Simulation summary

LDA predicts that Br incorporated on the Te sublattice (site 3 of 3) in ZrHf3S5Te3 (space group No. 156) (1 in 12) has an electronic density of states near the Fermi level (within about 0.4 eV) of 0.293 states/eV per atom.
HSE06 predicts that RbC (space group Pnma) has a cell parameter a of 9.372 Å, a cell length b of 4.766 Å and a c lattice constant of 9.804 Å. Experiment gives it a = 9.048, b = 4.837, c = 9.932 Å (powder, on the paper's own axes).